## PdAl in P213, +1% biaxial strain in the (001) plane
PET-MAD-S 1.6 (machine-learned potential) results
volume: 15 Å³/atom

## ZrAg5 in P4/mmm
r2SCAN results
density: 9.650 g/cm³
mean distance to the nearest neighbour: 2.899 Å
mean distance from Zr to its 12 nearest neighbours: 3.014 Å

## TiO2 in Pna21, +2% uniaxial strain along [010], other dimensions held
r2SCAN results
energy relative to the unstrained cell: 3.459 meV/atom
uniaxial stress, positive in tension: 2.280 GPa

## scheelite-type LuVO4 in I41/a, +1.5% shear strain between [100] and [001]
r2SCAN results
calculated band gap: 2.9 eV
expt.: LuVO4 (I41/amd): optical gap = 3.76 eV (at an unstated temperature, by optical absorption, on a single crystal)